First-principles data

According to r2SCAN+D3(BJ)-ATM, Sc2O (I4_1/amd) has an average DOS within approximately ±0.2 eV of the Fermi level of 0.578 states/eV per atom.
According to PET-MAD-S 1.6 (machine-learned potential), AgY2Sc (P4/mmm) has a formation energy of -0.11 eV atom⁻¹.
At the PET-MAD-S 1.6 (machine-learned potential) level, B3Al2P2Sb3 (R3m) shows a C44 of 51.66 GPa, a VRH Poisson's ratio of 0.226, a Vickers hardness (empirical model) of 9.257 GPa, a polycrystalline P-wave velocity of 6.220 km s⁻¹, an aggregate shear-wave velocity V_S of 3.702 km s⁻¹ and a Debye temperature from elastic constants of 456.7 K.
According to r2SCAN+rVV10+SOC, Hg2Zn3S3Se2 (R3m) has a volume of 22.7 Å³ per atom.
At the PET-OMat-S (machine-learned potential) level, RbAcSeTe (R3m) shows a volume of 40.6 Å³ per atom.
At the GGA-PBEsol level, KAg4NBr2 (R-3m) shows a volume of 22.4 Å³ per atom.
According to PET-OMAD-S (machine-learned potential), Mg2SiGeSe6 (R3) has a Hill shear modulus of 28.68 GPa, an isotropic Young's modulus in the Voigt–Reuss–Hill (VRH) scheme of 74.46 GPa, a C11 of 111.2 GPa, a C12 of 44.65 GPa, a C13 of 36.17 GPa and a C33 of 98.36 GPa.
According to SevenNet-0 (machine-learned potential), AgZn2InO4 (I-42m) has a lowest zone-center optical phonon frequency (negative if imaginary) of 55.20 cm^-1.
At the Stillinger-Weber (force field) level, zinc selenide (ZnSe) (R3m) (-2% biaxial strain in the (0001) plane) (remark: without LO-TO splitting) shows a highest phonon wavenumber at q = 0 (without LO–TO splitting) of 346 cm^-1. In the lab, unstrained ZnSe (zinc blende, F-43m) shows a highest zone-centre phonon of 205 cm⁻¹ (powder, 300 K, Raman scattering).
At the HSE level, MnCo5Pt2 (I4/mmm) shows a volume of 13.3 Å³ per atom.
According to HSE, BiAsTe3 (P2_1/m) has a theoretical band-gap energy of 0.86 eV.
At the DD-PBE0 level, Cs6OTe2 (P-3m1) shows a theoretical band-gap energy of 3.27 eV.
At the GGA-PBEsol level, CaMnS2O8 (C2/m) (remark: doubtful: two programs disagree under PBEsol) shows a lowest zone-center optical phonon frequency (negative if imaginary) of -25.09 cm^-1.
According to r²SCAN, Ga2AlBP4 (P-42m) has a formation energy of -0.42 eV atom⁻¹.
According to DFT-LDA, Zn6HgS6Se (R3m) (remark: doubtful: it includes the strain energy of another functional's geometry) has a formation energy of -0.73 eV atom⁻¹.
According to r²SCAN, HfZrCr3Mo (R3m) has a density ρ of 9.232 g/cm³, a ⟨d_NN⟩ of 2.691 Å, a lattice parameter a of 5.086 Å, a lattice parameter c of 12.57 Å, an average bond length from Cr to its 6 closest atoms of 2.548 Å and an average bond length from Mo to its 6 closest atoms of 2.558 Å.